DFT results

Formula  Space group  Method  Result  measured
orthorhombic SrZrO3  Imma, no. 74  r²SCAN shifted to the HSE06 gap  refractive index at long wavelengths 1.98; electronic permittivity 3.93; refractive index at 589 nm 2.02; birefringence at long wavelengths 0.019; birefringence at 589 nm 0.020; Abbe number 38  -
triclinic C12H18O7  P-1, no. 2  r²SCAN+rVV10 shifted to the HSE06 gap  refractive index at long wavelengths 1.56; electronic permittivity 2.43; refractive index at 589 nm 1.57; birefringence at long wavelengths 0.117; birefringence at 589 nm 0.123; Abbe number 63  -
monoclinic TlIn(SeO4)2  C2/m, no. 12  r²SCAN shifted to the HSE06 gap  refractive index at long wavelengths 1.78; electronic permittivity 3.18; refractive index at 589 nm 1.82; birefringence at long wavelengths 0.056; birefringence at 589 nm 0.060; Abbe number 34  -
triclinic NaEuP3O9  P-1, no. 2  r²SCAN shifted to the HSE06 gap  refractive index at long wavelengths 1.58; electronic permittivity 2.51; refractive index at 589 nm 1.60; birefringence at long wavelengths 0.028; birefringence at 589 nm 0.030; Abbe number 56  -
rhombohedral Ba3Mo2O9  R-3c, no. 167  r²SCAN shifted to the HSE06 gap  refractive index at long wavelengths 2.12; electronic permittivity 4.49; refractive index at 589 nm 2.18; birefringence at long wavelengths 0.119; birefringence at 589 nm 0.132; Abbe number 26  -
AcPO4  P21/c  r²SCAN shifted to the HSE06 gap  refractive index at long wavelengths 1.75; electronic permittivity 3.06; refractive index at 589 nm 1.77; birefringence at long wavelengths 0.033; birefringence at 589 nm 0.034; Abbe number 74  -
3R-MoSe2  -  r²SCAN+rVV10 shifted to the HSE06 gap  refractive index at long wavelengths 3.60; electronic permittivity 13.0; refractive index at 589 nm 4.33; birefringence at long wavelengths 0.751; birefringence at 589 nm 1.301; onset of direct absorption at 1 per μm 1.89 eV  MoSe2 (2H, P63/mmc): refractive index 3.26 (at 400 nm, Kramers-Kronig reflectivity), electronic permittivity 17.1 (in the basal plane, infrared reflectivity); MoSe2 (layered, uniaxial, P63/mmc): size of the birefringence 1.44 (at 1550 nm, optically negative, spectroscopic ellipsometry)
trigonal LuF3  P-3m1, no. 164  r²SCAN shifted to the HSE06 gap  refractive index at long wavelengths 1.51; electronic permittivity 2.28; refractive index at 589 nm 1.52; birefringence at long wavelengths 0.009; birefringence at 589 nm 0.009; Abbe number 110  LuF3 (Pnma): refractive index 1.525 (at 589 nm), electronic permittivity 2.453 (along c, 295 K, polarized infrared reflectance)